According to PBEsol, hexagonal-diamond Ge (P63/mmc) (-0.5% uniaxial strain along [11-20]) has an E(ε) − E(0) of 0.212 meV/atom and an axial stress under uniaxial loading (tensile positive) of -0.651 GPa. At the PBE level, orthorhombic nickel germanide (+1.6% biaxial strain in the (010) plane) shows a mean atomic volume of 13.9 Å^3/atom. As measured, unstrained NiGe (Pnma) has a volume of 13.40 Å³/atom (diffraction). According to PBE, HfWO5 (Pmn21) has a formation energy per atom of -2.65 eV atom⁻¹. At the PBEsol level, Ge2SeTe (Cm) (Cm order with 50% unlike pairs) shows a ΔE relative to the Cm ordered structure (39% unlike pairs) of -7.261 meV/atom. According to GFN1-xTB (tight binding), Si4C (Cm) (+1% biaxial strain in the (0001) plane) has an E(ε) − E(0) of 2.146 meV/atom and an avg. in-plane stress (+ = tension) of 2.030 GPa. According to MACE-MPA-0 (machine-learned potential), TaWN2 (Cm) (-0.8% biaxial strain in the (001) plane) has a mean atomic volume of 11.9 Å^3/atom. According to PBEsol, InAlN2 (I-42d) has a density of 5.550 g/cc, a nearest-neighbor distance averaged over all atoms of 1.965 Å, a lattice parameter a of 4.698 Å, a lattice parameter c of 9.206 Å and a shortest In nearest-neighbor distance of 2.157 Å. According to PBEsol, tantalum disilicide (I4/mmm) has a DOS near E_F (about ±0.2 eV) of 0.279 states/eV per atom. At the r2SCAN level, In2NAs (R3m) (-3% biaxial strain in the (0001) plane) (remark: without LO-TO splitting) shows a top zone-centre optical mode of 489 cm⁻¹. At the PBE level, Na2CoRuO4 (C2/m) shows a min. Co–1NN distance of 2.087 Å and a maximum first-shell bond length around cobalt of 2.146 Å. At the Stillinger-Weber (force field) level, ZnHgSeTe (Pmm2) (-0.5% biaxial strain in the (100) plane) shows an E(ε) − E(0) of 0.331 meV/atom and an avg. in-plane stress (+ = tension) of -0.372 GPa. According to TPSS, Sn3C2Ge (P3m1) has a DOS near E_F (about ±0.2 eV) of 0.238 states/eV per atom.